When an O substitutional on N (O_N) (site 3 of 3) in AlIn2N6Sc3 (P-3m1, No. 164) (on 1 of 18 sublattice sites) is calculated with TASK, the calculated largest Eg near the Fermi energy is 2.418 eV and the calculated E_LUMO − E_HOMO is 0.000 eV.
When Cd2Mg4SSe6TeZn2 (Cm, No. 8) is calculated with PBEsol, the directionally averaged hole effective mass (harmonic mean) is 0.790 m_0 and the mixing enthalpy with respect to Cm Mg2ZnCdSSe3 and Cm Mg2ZnCdTeSe3 is 1.589 meV atom⁻¹.
We ran r²SCAN on a neutral Se antisite on the Bi site (Se_Bi) in BaBiSe3 (P-1, No. 2) (30 atoms per supercell) and found that its mean radial shift ⟨Δr⟩ of the defect's first neighbours (negative if inward) is -0.079 Å and its maximum host-atom displacement is 0.387 Å.
We ran HSE06 on InK2NaP2 (C2/c, No. 15) and found that its calculated largest Eg near the Fermi energy is 1.910 eV and its calculated E_LUMO − E_HOMO is 1.910 eV.
We ran r²SCAN on BaLa4O9Sr2 (R3, No. 146) and found that its mixing enthalpy with respect to R3 Ba3La4O9 and R3 Sr3La4O9 is -2.221 meV atom⁻¹.
We ran PBEsol on RbNaCd2Bi2 (P4mm) and found that its bulk modulus is 17 GPa.
When the (110) surface of B2 GdAl (Pm-3m) (5.1 Å film) is calculated with r2SCAN+SOC, the magnetic moment per atom is 3.91 Bohr magnetons per atom.
When AsBaPt2Sb (P21/m, No. 11) is calculated with PET-OMAD-S (machine-learned potential), the cell volume per atom is 22.2 Å³/atom.
When the (10-10) surface of YAu4Zn3 (R-3m) (5.1 Å film) is calculated with LDA, the calculated band-gap energy is 0.00 eV.
We ran GAM on delta-Al3Ni2 (P-3m1) and found that its calculated band-gap energy is 0.00 eV.
When BiCuS2 (R-3m, No. 166) is calculated with HSE06, the cell volume per atom is 27.3 Å³/atom. Experimentally, BiCuS2 (Pnma) has a volume of 21.85 Å³/atom (diffraction).
We ran r2SCAN+SOC on a (110) slab of AgAuCu2 (Pmmm, No. 47) (4.4 Å slab) and found that its electron work function is 4.89 eV.
When Hf4GeC2P (P-6m2) is calculated with HSE06, the calculated band-gap energy is 0.00 eV.
When Pt2SSeSnTe4 (Cm, No. 8) is calculated with PBEsol, the bulk modulus is 48 GPa.
We ran DD-r2SCANH on a neutral Sb vacancy in KSb4F13 (I-4) (36-atom cell) (remark: doubtful) and found that its calculated largest Eg near the Fermi energy is 4.816 eV.
When a two-dimensional (2D) nanosheet of AsS4Y (P-1, No. 2) (1 monolayer) is calculated with HSE06+D3, the calculated band-gap energy is 2.86 eV.